{"compound": "Fe11Si5", "space_group": "#221", "method": "DFT (LDA)", "net spin moment [μB per atom]": 0.73}
{"compound": "Ag8Pb", "space_group": "#139", "method": "DFT-r2SCAN", "E_form [eV/atom]": 0.04}
{"compound": "Ti2MnCdC", "space_group": "P4/mmm", "method": "DFT-HSE06", "calculated Eg [eV]": 0.00}
{"compound": "Y2OsNiGe4", "space_group": "#38", "method": "DFT-r2SCAN", "θD from elastic constants [K]": 224.4}
{"compound": "AuAg4", "space_group": "Immm", "method": "r2SCAN+rVV10", "volume [Å3/atom]": 17.0}
{"compound": "GeSi13", "space_group": "#8", "system": "+0.8% uniaxial strain along [010]", "method": "HSE06@PBE", "calculated Eg [eV]": 1.05}
{"compound": "ZrS2", "system": "2D slab", "method": "MS2", "VBM depth below vacuum [eV]": 6.77}
{"compound": "LaPtInO6", "space_group": "#149", "method": "DFT-PBEsol", "E_form [eV/atom]": -1.56}
{"compound": "Au2Ag6Bi", "space_group": "#71", "system": "+0.75% shear strain between [100] and [001]", "method": "DFT-PBEsol", "strain energy [meV per atom]": 0.148, "shearing stress (τ) [GPa]": 0.344}
{"compound": "Ta2W3TiC6", "space_group": "#99", "method": "DFT-r2SCAN", "density of electronic states g(E) within roughly 0.4 eV on either side of the Fermi level [states/eV per atom]": 0.383}
{"compound": "Zr2PdSi2", "space_group": "P4/mbm", "method": "SevenNet-0 (machine-learned potential)", "total-energy difference E − E_C2/m [meV per atom]": -5.20}
{"compound": "Zr4HfC4", "space_group": "#87", "method": "HISS+SOC", "density of electronic states g(E) within roughly 0.2 eV on either side of the Fermi level [states/eV per atom]": 0.212}
{"compound": "C24H14N2O2S2", "space_group": "#14", "method": "revTPSS", "calculated Eg^dir [eV]": 1.021, "expt.": "C24H14N2O2S2 (P21/c): optical gap = 1.8 eV (film, UV-Vis absorption)"}
{"compound": "MnCo3Ni12", "space_group": "#123", "method": "HISS", "calculated Eg [eV]": 0.00}
{"compound": "V3NbFe2", "space_group": "#123", "method": "SevenNet-0 (machine-learned potential)", "remark": "doubtful: it relaxed to a cell whose proportions differ from the given one's by over 8%", "shear modulus (VRH average) [GPa]": 25.70, "polycrystalline Young's modulus (Hill) [GPa]": 73.67, "C11 [GPa]": 229.2, "C12 [GPa]": 182.2, "C13 [GPa]": 169.1, "C33 [GPa]": 187.4}
{"compound": "CrSe", "space_group": "#194", "method": "DFT (LDA)", "remark": "doubtful", "mean carrier speed at the Fermi energy [10⁵ m/s]": 3.352}
{"compound": "Ca4NiAg3", "space_group": "#25", "method": "DFT-PBEsol", "density of electronic states g(E) within roughly 0.2 eV on either side of the Fermi level [states/eV per atom]": 0.497}
{"compound": "Ni2CuAl4", "space_group": "R-3m", "method": "r2SCAN+rVV10", "density of electronic states g(E) within roughly 0.2 eV on either side of the Fermi level [states/eV per atom]": 0.453}
{"compound": "HfIrSi5", "space_group": "#123", "method": "DFT-r2SCAN", "E_form [eV/atom]": 0.01}
{"compound": "Ti4N3O", "space_group": "#65", "system": "on the lattice of Ti4C3O", "method": "MGGAC", "calculated Eg [eV]": 0.00}
{"compound": "CePd2Al3In5", "space_group": "#8", "system": "+1.5% biaxial strain in the (100) plane", "method": "DFT-PBEsol", "largest Al–ligand distance in the first coordination shell [Å]": 3.040, "strain perpendicular to the (100) plane [%]": -1.496}
{"compound": "Tl2AgSb", "space_group": "#38", "method": "MS-PBEl", "density of electronic states g(E) within roughly 0.2 eV on either side of the Fermi level [states/eV per atom]": 0.322}
{"compound": "Ga6TeSe2S3", "space_group": "#156", "method": "rev-vdW-DF2", "volume [Å3/atom]": 24.2}
{"compound": "Pt2AgIn4", "space_group": "#166", "method": "MACE-MPA-0 (machine-learned potential)", "volume [Å3/atom]": 23.0}
{"compound": "LiAgAlInS4", "space_group": "I-4", "method": "DD-r2SCANH", "calculated Eg^dir [eV]": 3.740}
{"compound": "Sc5S6", "space_group": "#12", "method": "DFT (LDA)", "remark": "doubtful: it includes the strain energy of another functional's geometry", "E_form [eV/atom]": -2.16}
{"compound": "TiCo7", "space_group": "#187", "system": "-1.5% biaxial strain in the (0001) plane", "method": "PBEsol+DMFT", "largest persistent d-electron local moment in the paramagnet [μ_B]": 0.472, "largest instantaneous d-shell magnetic moment [μ_B]": 1.618, "quasiparticle mass renormalization": 1.701}
{"compound": "RuMo3", "space_group": "#11", "method": "DFT-r2SCAN", "unit-cell parameter a [Å]": 5.433, "length of lattice vector b [Å]": 2.744, "c-axis lattice parameter [Å]": 8.238, "density [g/cm3]": 10.52, "mean nearest-neighbour distance [Å]": 2.649, "conventional unit-cell parameter β [°]": 90.84}
{"compound": "Ba4BiO6", "space_group": "#167", "method": "DFT-HSE06", "calculated Eg [eV]": 0.00}
{"compound": "FePt6Ni", "space_group": "P4/mmm", "system": "+2% biaxial strain in the (001) plane", "method": "WC", "net spin moment [μB per atom]": 0.60}
{"compound": "Os4O5", "space_group": "#63", "method": "PET-OMat-S (machine-learned potential)", "bulk modulus B0 [GPa]": 164}
{"compound": "B2Al5P7", "space_group": "#160", "system": "at 8 GPa", "method": "DFT-r2SCAN", "volume [Å3/atom]": 16.8}